Q: What does SevenNet-0 (machine-learned potential) give for rhombohedral PbGe2Si5 (space group R3m)?
A: The mean atomic volume is 24 Å3/atom.

Q: What does LDA give for orthorhombic Sn2AsBr (space group Amm2) (at 1.5 GPa)?
A: The mean atomic volume is 25 Å3/atom.

Q: What does vdW-DF-cx give for orthorhombic PbZrO3 (PZO) (space group Amm2)?
A: The mean atomic volume is 15 Å3/atom.
Experimentally, it has a volume of 14.36 Å³/atom (diffraction).

Q: What does MACE-MPA-0 (machine-learned potential) give for tetragonal Pb3STe2 (space group I4/mmm)?
A: The mean atomic volume is 33 Å3/atom.

Task: estimate the GGA-PBEsol result for Si2C3 (space group Imma) (at 9 GPa).
Answer: mean atomic volume 9 Å3/atom

Q: What does GGA-PBE give for trigonal In3GaN4 (space group P3m1) ((10-10) biaxial strain, ε = +3.6%)?
A: The mean atomic volume is 16 Å3/atom.

Task: estimate the GGA-PBEsol result for PbGe9 (space group R3m).
Answer: mean atomic volume 25 Å3/atom

Q: What does PET-OMat-S (machine-learned potential) give for rhombohedral InGaPAs (space group R3m) ((0001) biaxial strain, ε = +1%)?
A: The mean atomic volume is 26 Å3/atom.

Task: estimate the PET-OMAD-S (machine-learned potential) result for orthorhombic iron diselenide.
Answer: mean atomic volume 16 Å3/atom
Experimentally, it has a volume of 16.51 Å³/atom (148 K, diffraction).

Task: estimate the vdW-DF-cx result for orthorhombic MoCrO6 (space group Amm2).
Answer: mean atomic volume 14 Å3/atom

Q: What does LDA give for nevskite (bismuth monoselenide) (space group P-3m1)?
A: The mean atomic volume is 28 Å3/atom.
In the lab, BiSe (Fm-3m) shows a volume of 26.87 Å³/atom (diffraction).

Q: What does GGA-PBEsol give for SnSi3Ge4 (space group P-43m) (-0.75% biaxial strain in the (111) plane)?
A: The mean atomic volume is 23 Å3/atom.